DFT results

[r2SCAN] LaBN2 (P-1): ΔEf = -1.56 eV/atom
[r2SCAN] cubic BZO (Pm-3m): ΔEf = -3.60 eV/atom; vs measured: formation enthalpy -1780 kJ/mol, or -3.689 eV/atom (298 K, Barin's thermochemical tables)
[r2SCAN] Sc3ReO (Cmcm): ΔEf = -1.31 eV/atom
[r2SCAN+rVV10] CdAg2SiTe4 (I-4): ΔEf = -0.19 eV/atom